Simulation summary

Compound & Symmetry & Case & Method & Average volume per atom [Å³/atom] & measured \\
\hline
ordered Cu$_{3}$Al$_{0.5}$Ga$_{0.5}$ & Pmm2 & under 10 GPa & PBE & 11.8 & - \\
TiNbCN & Cm & - & PBEsol & 10.2 & - \\
ordered Zn$_{0.5}$Cd$_{0.5}$Ga$_{2}$O$_{4}$ & F-43m & under 2.5 GPa & PBEsol & 10.8 & - \\
MgBNi$_{3}$ & Pm-3m & - & revTPSS & 11.1 & - \\
Ag$_{2}$Sb$_{8}$O$_{21}$ & C2/m & - & r2SCAN & 11.5 & - \\
VP$_{2}$O$_{7}$ & P2$_{1}$ & (100) biaxial strain, ε = -2.4% & PBE & 12.6 & unstrained VP2O7 (P21): volume = 12.38 Å³/atom (diffraction) \\
LaAl$_{2}$ & P6/mmm & - & PBEsol & 23.5 & - \\
HfTa$_{3}$C$_{4}$ & C2/m & (100) biaxial strain, ε = -1% & PET-OMat-S (machine-learned potential) & 11.4 & - \\